DFT results

Compound, Space group, Case, Method, Remark, Result, measured
Rb2SbSeCl5, I4mm, -, vdW-DF3-opt1, -, formation energy per atom -1.32 eV atom⁻¹, -
trigonal AlGa₅As₄Sb₂, "P3m1, trigonal", -, MN12-SX, -, calculated E_g 0.33 eV, -
tetragonal Ag₉Cr₂Ti, "P4/mmm, tetragonal", -, PBEsol, -, bulk modulus K 113 GPa, -
monoclinic C₂₆H₁₆Te₂, "P2₁/c, monoclinic", -, r2SCAN+D3(BJ), -, formation energy per atom 0.03 eV atom⁻¹, -
tetragonal GeHf₄C₄Sn, "I4̄, tetragonal", -, r2SCAN, -, m_h* (harmonic average over directions) 1.334 m_0, -
tetragonal Fe₂NpSi₂, "I4/mmm, tetragonal", -, LDA (VWN), -, magnetization M 0.55 Bohr magnetons per atom, -
tetragonal AgRb₅O₂Te, "P4/mmm, tetragonal", on the lattice of Cs5AgO2Te, MACE-MPA-0 (machine-learned potential), -, G_Hill 6.56 GPa; Young's modulus E in the Hill approximation 15.91 GPa; single-crystal elastic constant C11 17.62 GPa; single-crystal elastic constant C12 3.30 GPa; single-crystal elastic constant C13 5.47 GPa; single-crystal elastic constant C33 19.84 GPa, -
orthorhombic NiBa₄SbO₈, "Cmmm, orthorhombic", -, SevenNet-0 (machine-learned potential), -, lowest optical-branch frequency at the BZ center (negative for an imaginary mode) 72.06 1/cm, -
tetragonal V₃As₂, "P4/m, tetragonal", -4.5% biaxial strain in the (110) plane, r2SCAN, doubtful, magnetization M 0.18 Bohr magnetons per atom, -
Hf2AuNiCu2In2, P-4m2, -, PBEsol, -, electronic density of states near the Fermi level (within about 0.2 eV) 0.227 states/eV per atom; G_Hill 50.02 GPa; Young's modulus E in the Hill approximation 134.8 GPa; single-crystal elastic constant C11 234.3 GPa; single-crystal elastic constant C12 73.99 GPa; single-crystal elastic constant C13 134.2 GPa, -
orthorhombic AlZn₂CuTe₄, "Ama2, orthorhombic", -, r2SCAN0, doubtful: it includes the strain energy of another functional's geometry, relative energy vs. I4̄2m ordering 15.32 meV/atom, -
monoclinic Ti₂ZrPb₃O₉, "Pm, monoclinic", -, r2SCAN, -, shortest Zr–neighbor distance in the first coordination shell 1.966 Å; d_max from Zr to its first coordination shell 2.412 Å, -
triclinic C₇H₆ClNO₂, "P1̄, triclinic", at 4.5 GPa, rVV10, -, volume per atom 8.6 Å³ per atom, "C7H6ClNO2 (P-1) at ambient pressure: volume = 10.99 Å³/atom (293 K, diffraction)"
Au2AgCu2Sn2, C2/m, -, r2SCAN, -, calculated E_g 0.00 eV, -
Cd3Pb3Se2Te4, Cm, -, HSE06, -, calculated direct band gap 1.704 eV, -
orthorhombic Ir₃MnNb₂, "Cmmm, orthorhombic", spins parallel, LDA, -, electronic density of states near the Fermi level (within about 0.4 eV) 0.685 states/eV per atom; spin polarisation in the vicinity of the Fermi level -7.76 %; largest local spin magnetic moment μ_spin 0.745 μB, -